Simulation summary

HfTi₂C₃ (#164), W_Ti defect, 25% W substitution by r²SCAN => density of states within about 0.4 eV of the Fermi level 0.193 states/eV per atom
L10 PtPd (P4/mmm), under -0.5% of biaxial strain in the (001) plane by SCAN (remark: doubtful) => density of states within about 0.4 eV of the Fermi level 1.432 states/eV per atom
HfZr3Ti2N6 (P-3m1), neutral Ti vacancy, 48-atom cell by LAK => density of states within about 0.4 eV of the Fermi level 0.309 states/eV per atom
KInSn (#216), Pb_In defect, 1 out of 8 by GGA-PBEsol => density of states within about 0.4 eV of the Fermi level 0.161 states/eV per atom
ordered Zr₀.₅Ti₀.₅N (#156), neutral V_Zr defect, 36-atom supercell by r²SCAN => density of states within about 0.4 eV of the Fermi level 0.301 states/eV per atom
Pd₇Se₂ (#14) by GGA-PBEsol => density of states within about 0.4 eV of the Fermi level 0.561 states/eV per atom
Sr2RuSnO6 (I4/m), Ga substituting for Sn, 1 in 4 by r²SCAN => density of states within about 0.4 eV of the Fermi level 0.203 states/eV per atom, spin polarisation near the Fermi level -98.62 %, net spin moment of the cell 9 μB, largest spin moment on one atom 1.283 μB
Ti₂TaNi₂Al₁₁ (#99), neutral Ti_Ni defect (next to 12 Al), 32-atom supercell by GGA-PBE => density of states within about 0.4 eV of the Fermi level 0.493 states/eV per atom
IrRh₂Sn (#139), Ru_Ir defect, 1 out of 8 by rSCAN (remark: doubtful) => density of states within about 0.4 eV of the Fermi level 0.907 states/eV per atom
NbWS₃Se (#156), Bi_Nb defect, 1 out of 4 by LDA => density of states within about 0.4 eV of the Fermi level 0.285 states/eV per atom
SnSi₄C₃Ge₂ (#8), P_Ge defect (site 2 of 2), 1 out of 6 by GGA-PBE => density of states within about 0.4 eV of the Fermi level 0.184 states/eV per atom
CoNi₃Si₈ (#221) by GGA-PBE => density of states within about 0.4 eV of the Fermi level 0.214 states/eV per atom
TiNb₃Mo₂C₃ (#156), N_C defect (next to 3 Mo and 3 Nb), 16.7% N substitution by GGA-PBE => density of states within about 0.4 eV of the Fermi level 0.553 states/eV per atom
Ti₂CN (#123) by GGA-PBEsol => density of states within about 0.4 eV of the Fermi level 0.307 states/eV per atom, shear modulus (Hill average) 210.4 GPa, Young's modulus (Hill average) 507.0 GPa, energy of mixing from TiN and TiC in the Fm-3m structure -35.20 meV/atom, Poisson's ratio (Hill average) 0.205, longitudinal speed of sound in a polycrystal 10.36 km/s [experiment: Ti2CN (alloy, Fm-3m): Young's modulus = 430 GPa (sound velocity), Poisson's ratio = 0.17 (sound velocity)]
A15 Nb₃Ga by GGA-PBEsol => density of states within about 0.4 eV of the Fermi level 1.269 states/eV per atom
CoNiTe₂ (#164), Sb_Te defect, 5.56% Sb substitution by GGA-PBEsol => density of states within about 0.4 eV of the Fermi level 0.804 states/eV per atom
Ni₃Al₄ (#2) by PW91 => density of states within about 0.4 eV of the Fermi level 0.496 states/eV per atom
CrZn₃As₂Cl₂ (#35), neutral V_As defect, 32-atom supercell by GGA-PBEsol => density of states within about 0.4 eV of the Fermi level 0.217 states/eV per atom, spin polarisation near the Fermi level 80.09 %, net spin moment of the cell 15 μB, largest spin moment on one atom 3.383 μB
FeCo₂Ni (#123), Zn_Fe defect, 25% Zn substitution by AM05 => density of states within about 0.4 eV of the Fermi level 1.105 states/eV per atom, spin polarisation near the Fermi level -48.13 %, net spin moment of the cell 21.87 μB, largest spin moment on one atom 2.512 μB
NiAl5 (C2/m), Ge substituting for Al (site 1 of 3), under +4.5% of biaxial strain in the (001) plane ({111} on the underlying cubic axes), 5% Ge by rev-vdW-DF2 => density of states within about 0.4 eV of the Fermi level 0.408 states/eV per atom
Li₅Sn₂ (#166), neutral V_Li defect (next to 4 Li and 4 Sn), 28-atom supercell by r²SCAN+rVV10 => density of states within about 0.4 eV of the Fermi level 0.172 states/eV per atom
ordered LaMg₀.₇₅Zn₀.₂₅ (#229), neutral V_Mg defect, 32-atom supercell by GGA-PBEsol => density of states within about 0.4 eV of the Fermi level 1.042 states/eV per atom
ordered Zr₀.₄Ti₀.₆N (#166), Bi_Zr defect, 1 out of 8 by GGA-PBEsol => density of states within about 0.4 eV of the Fermi level 0.379 states/eV per atom
ZrCuSi₂ (#129) by GGA-PBEsol (remark: doubtful) => density of states within about 0.4 eV of the Fermi level 0.352 states/eV per atom